Computed values

CuAu-ordered InGaP2 (P-4m2) by HSE06+D3(BJ) => computed band gap 1.61 eV; vs experiment: Ga0.5In0.5P (alloy, F-43m): band gap 1.9 eV (298 K, direct, random alloy (disordered Ga/In))
La<sub>2</sub>ScGaO<sub>6</sub> (P4/mmm) by MACE-MPA-0 (machine-learned potential) => lowest optical phonon at the zone centre (negative if imaginary) -218.7 cm⁻¹
Cr1 O6 Rb1 V1 (#74) by RPBE => formation energy -1.70 eV per atom
SrSn<sub>2</sub>O<sub>3</sub> (P2<sub>1</sub>/m) by PBE => volume 18.4 Å³ per atom
ordered W<sub>0.375</sub>Mo<sub>0.625</sub>N (C2/m), -1% uniaxial strain along [001] by PBEsol => volume 9.8 Å³ per atom
CsHg4As3 (P4/mmm) by PET-MAD-S 1.6 (machine-learned potential) => volume 28.9 Å³ per atom
ordered Rb<sub>0.5</sub>K<sub>0.5</sub>Cl (P4/mmm), +0.5% uniaxial strain along [100] by PBE => volume 35.3 Å³ per atom
MnFeAs (P-62m), -2% biaxial strain in the (0001) plane by PET-OMat-S (machine-learned potential) => volume 12.9 Å³ per atom; vs experiment: unstrained MnFeAs (P-62m): volume 13.38 Å³/atom (diffraction)
ordered InTe<sub>0.5</sub>S<sub>0.5</sub> (Fmmm), +0.5% biaxial strain in the (001) plane by r2SCAN => longest distance from Te to its first shell of neighbours 2.821 Å, strain normal to the (001) plane -0.349 %
silicon(IV) oxide (SiO<sub>2</sub>) (Imma), +1.6% biaxial strain in the (100) plane, other dimensions held by CHGNet 0.3.0 (machine-learned potential) => lowest optical phonon at the zone centre (negative if imaginary) 73.52 cm⁻¹
ordered In<sub>0.5</sub>Sc<sub>0.25</sub>Al<sub>0.25</sub>N (P3m1), on the lattice of In2GaAlN4 by PET-MAD-S 1.6 (machine-learned potential) => bulk modulus 197 GPa
scheelite strontium tungsten oxide (I4<sub>1</sub>/a), -1.5% biaxial strain in the (001) plane by PBEsol => electron effective mass 3.15 electron masses
InS, sheet, +4.5% uniaxial strain along a shortest lattice vector by r²SCAN+D3(BJ) => ionization energy 6.56 eV
CdTeMoO6, sheet, +1.5% uniaxial strain in its plane, at right angles to a shortest lattice vector by r2SCAN => electron affinity 4.77 eV
CSi<sub>3</sub> (P-4m2), +0.75% shear strain between [100] and [001] by PBEsol => mean distance to the nearest neighbour 2.048 Å, shortest distance from Si to its first shell of neighbours 1.974 Å, longest distance from Si to its first shell of neighbours 2.276 Å
Ba<sub>2</sub>SnTiO<sub>6</sub> (Amm2), +1% biaxial strain in the (001) plane, other dimensions held by PET-MAD-S 1.6 (machine-learned potential) => energy relative to the unstrained cell 2.956 meV/atom, mean in-plane stress, positive in tension 3.392 GPa